r2SCANh run on monoclinic Sr2ZnWO6 finished: calculated band gap = 4.3 eV
r2SCAN run on VO2 (P21/c) finished: calculated band gap = 0.1 eV; vs observed: optical gap 0.6 eV (monoclinic M1, insulating phase)
r2SCAN run on double perovskite Ca2FeReO6 finished: calculated band gap = 0.2 eV; vs observed: band gap 0.05 eV (monoclinic double perovskite, approximate, below 150 K, photoelectron spectroscopy)
HSE06 run on LuHTe (Pnma) finished: calculated band gap = 1.0 eV
r2SCAN run on CaNiIn4 (Cmcm) finished: calculated band gap = 0.0 eV
HSE06 run on defect chalcopyrite HgAl2Se4 (I-4) finished: calculated band gap = 2.5 eV
PBE run on HfPd3 (Pm-3m) finished: calculated band gap = 0.0 eV
PBE run on B-type Lu2O3 finished: calculated band gap = 3.9 eV; vs observed: Lu2O3 (Ia-3): band gap 5.5 eV
HSE06 run on In2SeS (R3m) finished: calculated band gap = 1.5 eV
r2SCAN+rVV10 run on HgSc2Se4 (Fd-3m) finished: calculated band gap = 0.1 eV
r2SCAN+rVV10 run on LuAuSe2 (C2/m) finished: calculated band gap = 0.8 eV
r2SCANh run on ordered Hg0.5Cd0.5O (C2/m) finished: calculated band gap = 1.8 eV
HSE06 run on K5I4 (C2/m) finished: calculated band gap = 0.0 eV
HSE06 run on B5PS4 (P3m1) finished: calculated band gap = 2.1 eV
r2SCAN run on LiPbIrF6 (I-4) finished: calculated band gap = 2.6 eV
HSE06 run on hexagonal Na3Bi (P63/mmc) finished: calculated band gap = 0.2 eV; vs observed: Na3Bi (monolayer (single triple layer), (001) oriented, P63/mmc): band gap 0.44 eV (monolayer, film, 5 K, scanning tunnelling spectroscopy)
r2SCANh run on Ba2InTaO6 (Fm-3m) finished: calculated band gap = 5.7 eV
HSE06 run on Ba2HfSe4 (I4/mmm) finished: calculated band gap = 1.2 eV
HSE06 run on Rb2KAlF6 (I-4) finished: calculated band gap = 8.3 eV
HSEsol run on KNaS (Fddd) finished: calculated band gap = 3.3 eV
HSE06 run on MgZrOsSn (F-43m) finished: calculated band gap = 1.0 eV
DD-RSH-CAM with spin-orbit coupling run on α-Sr3(PO4)2 (R-3m) finished: calculated band gap = 9.6 eV
r2SCANh run on NaLi2BeAlS4 (P21) finished: calculated band gap = 5.1 eV
r2SCAN+rVV10 run on Ba2CdBeTe4 (I-42m) finished: calculated band gap = 1.2 eV